First-principles data

orthorhombic SnCuAg₂ [Pmm2] (biaxial ε∥ = +2%, (010) plane) was studied in PET-OMAD-S (machine-learned potential), where its ΔE vs. the undeformed cell equals 4.941 meV/atom and its average in-plane stress (tensile positive) equals 2.318 GPa.
GaAlNAs [P3m1] was studied in PBE, where its lattice parameter a equals 3.605 angstrom, its unit-cell parameter c equals 12.02 angstrom, its density equals 4.558 g/cm³ and its average nearest-neighbor distance ⟨dNN⟩ equals 2.115 angstrom.
monoclinic AlSc₃N₄ [C2/m] was studied in LDA (remark: doubtful: the gap is so narrow that the bands may be crossed or inverted), where its calculated minimum direct band gap equals 1.226 eV.
Within PET-OMat-S (machine-learned potential), orthorhombic PbLaLiP₂ [Pmmm] is found to have a ΔEf of -0.72 eV per atom.
Within SevenNet-0 (machine-learned potential), rhombohedral Ga₂In₅PAs₆ [R3m] is found to have a bulk modulus B0 of 48 GPa.
Within r²SCAN0, orthorhombic MnTe (manganese monotelluride) [Cmc2₁] is found to have a magnetization M of 0.00 μB/atom.
Within PBEsol, tetragonal Cu₂CaSrO₄ [P4/mmm] is found to have a lattice parameter a of 3.858 angstrom, a unit-cell parameter c of 6.587 angstrom, a density of 5.400 g/cm³, an average nearest-neighbor distance ⟨dNN⟩ of 2.081 angstrom, a distance from strontium to the closest atom in its first coordination shell of 2.596 angstrom and a first-shell Sr bond distance (max.) of 2.596 angstrom.
Within MACE-MPA-0 (machine-learned potential), tetragonal PtNiPdFe [P4/mmm] is found to have a V/N of 13.8 A^3/atom.
Experimentally, Ni2Si (Pnma) at ambient pressure has a band gap of 0 eV (metallic, no gap). theta-Ni2Si [P63/mmc] (at 10 GPa) was studied in SCAN, where its calculated Eg equals 0.00 eV.
Within PET-MAD-S 1.6 (machine-learned potential), orthorhombic Ti₃HfSi₄ [Pmmm] (biaxial ε∥ = +1%, (001) plane) is found to have a V/N of 15.4 A^3/atom.
Experimentally, PdBa2O3 (Immm) has a volume of 17.39 Å³/atom (diffraction). Within PBEsol, orthorhombic PdBa₂O₃ [Immm] is found to have a V/N of 17.2 A^3/atom.
Within r2SCAN, monoclinic NbTa₇C₂N₂ [Pm] is found to have a calculated Eg of 0.00 eV.
Within GFN1-xTB (tight binding), monoclinic CSi₇ [Cm] (+1.5% biaxial strain in (001), no Poisson relaxation) (remark: doubtful: the gap is so narrow that the bands may be crossed or inverted) is found to have a calculated minimum direct band gap of 0.186 eV.
Within MACE-MPA-0 (machine-learned potential), hexagonal Mg₂SiO₄ (dimagnesium silicate) [P6₃mc] is found to have an energy per atom referenced to the I4/mmm structure of 76.57 meV/atom.
Within revPBE, B2 ruthenium monoaluminide [Pm3̄m] is found to have a DOS within ~0.2 eV of EF of 0.824 states/eV per atom and an average Fermi velocity of 5.364 10⁵ m/s.
hexagonal TlSr₂AsI₂ [P6̄m2] (biaxial ε∥ = +2.25%, (0001) plane) was studied in PBE, where its lowest zone-centre optic mode frequency (negative when imaginary) equals 29.57 cm^-1.